First-principles data

A 2D sheet of BiSbS3 (space group No. 160) (2 monolayers) was studied in HSE06@PBE (remark: doubtful), where its E_vac − E_CBM equals 5.0 eV.
A (110)-oriented surface of rock salt sodium bromide (8.4 Å thick film) was studied in DFT-HSE06, where its E_vac − E_CBM equals 2.0 eV. Experimentally, NaBr (Fm-3m) has an electron affinity of 0.4 eV (experimental parameter quoted from the review by Poole et al.).